formula; symmetry; measured; method; r2SCAN+SOC band gap [eV]
BaSnOTe; #62; -; r2SCAN + spin-orbit coupling; 1.27
K2Sb2Se3S; #1; -; r2SCAN + spin-orbit coupling; 1.41
Cs2LiAlH6; #164; -; r2SCAN + spin-orbit coupling; 3.29
KGaThBr6; #163; -; r2SCAN + spin-orbit coupling; 3.38
KLaGeSe4; #4; -; r2SCAN + spin-orbit coupling; 1.97
Ba3B6O11F2; P21; -; r2SCAN + spin-orbit coupling; 5.94
SrTiV2O8; #12; -; r2SCAN + spin-orbit coupling; 2.72
β-tellurium dioxide; #61; optical gap 3.7 eV (optical absorption); r2SCAN + spin-orbit coupling; 2.51
Rb4PtO2; #166; -; r2SCAN + spin-orbit coupling; 1.17
ZnAl2SiO6; #15; -; r2SCAN + spin-orbit coupling; 4.45
In2SnSe5; #1; -; r2SCAN + spin-orbit coupling; 1.23
Ca3AlSb3; #62; band gap 0.65 eV; r2SCAN + spin-orbit coupling; 0.40
TlHgInCl2; #11; -; r2SCAN + spin-orbit coupling; 1.20
Sr3PoSe2; #164; -; r2SCAN + spin-orbit coupling; 1.15
FrCeAgS3; #63; -; r2SCAN + spin-orbit coupling; 0.86
BYNO; #201; Ba2YNbO6 (Fm-3m): band gap 3.8 eV (powder, diffuse reflectance); r2SCAN + spin-orbit coupling; 3.51
C18H18Cl2F4N2Pd; #2; -; r2SCAN + spin-orbit coupling; 2.55
C11H21O2P; #2; -; r2SCAN + spin-orbit coupling; 4.38
orthorhombic silver(I) thiocyanate; #58; AgSCN (C2/c): band gap 3.4 eV (powder, nanostructure, diffuse reflectance); r2SCAN + spin-orbit coupling; 2.71
K2LiInAs2; #64; -; r2SCAN + spin-orbit coupling; 1.15
Cu3TaTe2Se2; #35; -; r2SCAN + spin-orbit coupling; 1.25
diiodine pentoxide; #14; -; r2SCAN + spin-orbit coupling; 3.14
C12H6N2O2S2; #14; -; r2SCAN + spin-orbit coupling; 1.12
magnesium aluminum hydride; #164; -; r2SCAN + spin-orbit coupling; 5.19